crystal	symmetry	system	functional	remark	result	lab value
ScTiFe4Si4	Pmc2_1, #26	transition: Néel	r2SCAN linear response	-	T_N^MFA (linear response) 1465 K; Weiss temperature from linear-response exchange parameters 630 K; magnon bandwidth from linear-response theory 787 meV; magnon velocity from linear response 70.9 km/s	-
Ni8Pd4Te5	I4/m	-	r²SCAN	-	E_form -0.07 eV atom⁻¹	-
ferberite (iron(II) tungstate)	P2/c, #13	-	r²SCAN	-	density 7.62 g/cm³	density = 7.51 g/cm³ (ferberite, 298 K)
Ta2RuB2	P4/mnc, #128	-	GGA-PBE	-	E_form -0.68 eV atom⁻¹	-
Li4Y3Mg3Si4	Immm, #71	-	GGA-PBE	-	E_form -0.37 eV atom⁻¹	-
ferric sulfide (Fe2S3)	Imm2, #44	-	r²SCAN	-	E_form -0.47 eV atom⁻¹	-
Y6Ni16Si7	Fm-3m, #225	-	r²SCAN	-	net spin moment 0.00 μ_B/atom	-
wurtzite LaN	P63mc	-	r²SCAN	-	E_form -1.47 eV atom⁻¹	LaN (Fm-3m): formation enthalpy = -316.9 kJ/mol (powder, 298 K, oxide melt solution calorimetry)
W5Ge3	I4/mcm	-	r²SCAN	-	net spin moment 0.00 μ_B/atom	-
Ni2FeSbO6	R3, #146	-	r2SCAN+U	-	ferromagnetic stabilization energy relative to the lowest competing magnetic order -41 meV per magnetic atom	-
Na3CoO3	P-1, #2	-	r²SCAN	-	mean atomic volume 13.5 Å3/atom	volume = 13.78 Å³/atom (diffraction)
Rb2LiBr3	Cmcm, #63	-	HSE	-	calculated direct band gap 5.56 eV	-
Pb2MgF6	I4/mmm, #139	-	HSE	-	calculated direct band gap 6.23 eV	-
(ICl3O)(Cl2)	Cm, #8	-	r2SCAN+D4	-	mean atomic volume 29.0 Å3/atom	-
Zr5AgSb3	P6_3/mcm, #193	-	r²SCAN	-	net spin moment 0.00 μ_B/atom	-
Mn2NiPd	P4/mmm, #123	-	GGA-PBE	-	density 8.65 g/cm³; formation energy with respect to competing phases 38 meV per atom; cohesive energy per atom 4.25 eV atom⁻¹; D(E_F) 0.17 per eV per atom	-
SrIBr	P3m1	-	r2SCAN+rVV10	-	net spin moment 0.00 μ_B/atom	-
K2CuNbSe4	Fddd, #70	-	r²SCAN	-	density 3.89 g/cm³; formation energy with respect to competing phases 8 meV per atom	-
Tm2Sc3S5	R-3m, #166	-	GGA-PBE	-	incompressibility 100 GPa	-
wolframite-type MnReO4	P2/c, #13	-	r2SCAN+U	the magnetic order is undecided	maximum local magnetic moment 4.15 μB; saturation magnetization 0.68 T; magnitude of the spin polarization at the Fermi level 100 %; ferromagnetic stabilization energy relative to the lowest competing magnetic order 1 meV per magnetic atom	-
Ag4(AsO4)Cl	P2_1, #4	-	HSE	-	calculated VBM–CBM gap 1.67 eV	-
Sr2GaOsO6	C2	-	r2SCAN+rVV10	-	density 7.41 g/cm³; formation energy with respect to competing phases 7 meV per atom; cohesive energy per atom 5.61 eV atom⁻¹	-
Fe2O(BO3)	P2_1/c, #14	-	r2SCAN+U	-	net spin moment 0.00 μ_B/atom	-
ScB3O6	C2	-	r²SCAN	-	E_form -2.88 eV atom⁻¹	-